formula; space group; case; theory; remark; result; experiment
epsilon-molybdenum(VI) oxide; -; Ga_Mo, 1/8 substitution; LDA; -; "net spin moment of the cell 1 μB; largest spin moment on one atom 0.470 μB"; -
Hf1 O8 Ru1 W2; Cmm2, #35; -; PET-OMAD-S (machine-learned potential); -; bulk modulus 242 GPa; -
HfTa2Nb2C5; C2/m; (010) surface, 9.0 Å film; r2SCAN+SOC; -; work function 3.47 eV; -
Sc2Mn2CoAl; C2/m; -; r2SCAN; doubtful: it includes the strain energy of another functional's geometry; energy of mixing from Sc2Mn3Al and Sc2Co3Al in the R-3m structure -64.77 meV/atom; -
BaSrMg12Zn8; P-6m2; -; r2SCAN; doubtful; density of states within about 0.4 eV of the Fermi level 0.353 states/eV per atom; -
Nb4VRu; P4/mmm; (110) surface, 11.2 Å film; r2SCAN; -; surface energy 2.47 J/m²; -
Ag2 Ge1 K2 S4; Fddd, #70; -; PET-MAD-S 1.6 (machine-learned potential); -; volume 25.1 Å³ per atom; Ag2 Ge1 K2 S4 (C2/c): volume 24.66 Å³/atom (diffraction)
Ac1 Cu1 F6; R3̄m, #166; (112̄0) face, 3.6 Å thick layer; r2SCAN; -; surface energy 0.51 J/m²; -
Ag9 Cu1; P4/m, #83; (110) face, 13.5 Å thick layer; HSE06; -; work function 3.93 eV; -
La5 O1 Si3; P6₃/mcm, #193; -; r2SCAN; -; density of states within about 0.4 eV of the Fermi level 0.528 states/eV per atom; -
NbIrCuAl; F-43m; (110) surface, 8.7 Å film; HSE06; -; work function 4.68 eV; -
Ba5 Sr4; I4/mmm, #139; (100) face, 21.5 Å thick layer; r2SCAN; -; density of states within about 0.2 eV of the Fermi level 1.418 states/eV per atom; -
Al1 Ni1 Pd1 Rh1; F4̄3m, #216; Pd_Al⁰, 32-atom supercell; LDA; doubtful; net spin moment of the cell 6.551 μB; -
orthorhombic LuFeO3; Pnma; (100) surface, 11.0 Å film; HSE06; -; "mean distance to the nearest neighbour 2.002 Å; distance between the film's outermost nuclei 9.987 Å; shortest distance between two atoms 1.878 Å"; -
C2 Mo1 W1; Imm2, #44; -; r2SCAN+rVV10; -; density of states within about 0.2 eV of the Fermi level 0.167 states/eV per atom; -
YScInAl; F-43m; neutral Sc vacancy, 32-atom cell; r2SCAN; -; "mean outward shift of the defect site's first shell of neighbours -0.042 Å; largest shift of a host atom 0.072 Å"; -
As1 Se2; C2/m, #12; S_Se (site 3 of 4), 1/24 substitution; r2SCAN+D3(BJ)-ATM; -; substitution energy -0.02 eV; -
B1 Ir6 Zr2; P4/mmm, #123; W_Zr, 1/8 substitution; PBEsol; -; substitution energy 2.79 eV; -
Cr4Ga; I4/m; V substituting for Cr, 5% V; r2SCAN+rVV10; doubtful: the average over energy may be far from the value at the Fermi level itself, and can even change the other way; density of states within about 0.4 eV of the Fermi level 0.648 states/eV per atom; -
Rh1 V1; P4/mmm, #123; W_V, 1/16 substitution; HSE06; -; substitution energy 0.49 eV; -
Ag2 Ba3 Cu1 In3 Mg6; Fmm2, #42; -; SOGGA; doubtful: it includes the strain energy of another functional's geometry; energy of formation -0.19 eV per atom; -
La2NiGaSi2; Imm2; -; HSE06; -; density of states within about 0.2 eV of the Fermi level 0.367 states/eV per atom; -
Ge1 Ir1 La1; -; (001)-oriented film, ~10 Å thick, indexed on the ordered crystal's axes, outermost La replaced by Sc; PBEsol; -; work function 4.21 eV; -
V2W3N5; P-6m2; -; PBEsol+DMFT; -; "largest lasting moment of a d shell in the paramagnet 0.107 μB; largest instantaneous moment of a d shell 1.682 μB"; -
Al2 Cu1 Pd6; Fmmm, #69; (100) face, 8.0 Å thick layer; HSE06; doubtful: it includes the strain energy of another functional's geometry; surface energy 1.48 J/m²; -
Cu2 Ge1 Te4 Zn1; I4̄2m, #121; As_Zn, 1/4 substitution; SCAN+rVV10; doubtful: it includes the strain energy of another functional's geometry; substitution energy 1.99 eV; -
NbPtAg3Pd; Pm; -; HSE06; -; theoretical band gap 0.00 eV; -
AlSiO3; P-31m; -; r2SCAN; -; bulk modulus 167 GPa; -
fergusonite yttrium niobate; C2/c, #15; Ga_Nb, 1/4 substitution; HSE06; -; "theoretical widest gap near the Fermi level 3.256 eV; theoretical gap between filled and empty levels 1.957 eV; net spin moment of the cell 2 μB; largest spin moment on one atom 0.777 μB"; YNbO4 (C2/c): optical gap 4.4 eV (at an unstated temperature, from Tauc plots of transmittance, on a single crystal)
Ag₄SiO₄ (silver orthosilicate); P4₂/n, #86; (001) face, 7.0 Å thick layer; HSE06; -; "mean distance to the nearest neighbour 1.858 Å; distance between the film's outermost nuclei 6.680 Å; shortest distance between two atoms 1.616 Å"; -
Ag3 Te4 V1; Pmn2₁, #31; -; r2SCAN; -; "lattice constant a 8.733 Å; lattice constant b 7.617 Å; lattice constant c 7.398 Å"; -
L12 Fe3Ni; Pm-3m; (111) surface, 4.0 Å film; r2SCAN; doubtful: it includes the strain energy of another functional's geometry; surface energy 2.16 J/m²; -